Simulation summary

Cu2WO4 (#2) | HSE06 | ΔHf: -1.39 eV/atom
CdP2 (#33), Ga replacing P (site 2 of 2), 1/16 substitution | PBEsol | calculated largest Eg near the Fermi energy: 0.367 eV | calculated ε(lowest unoccupied) − ε(highest occupied): 0.367 eV [measured: undoped CdP2 (P43212): band gap = 2.06 eV (single crystal, 300 K)]
seligmannite (CuPbAsS3) | HSE06 | calculated largest Eg near the Fermi energy: 1.746 eV | calculated ε(lowest unoccupied) − ε(highest occupied): 1.746 eV [measured: band gap = 1.31 eV (orthorhombic)]
CdS(010) surface (#59), film thickness 19.1 Å | HSEsol+SOC | ionization potential: 6.52 eV [measured: CdS (P63mc): ionisation energy = 7.21 eV]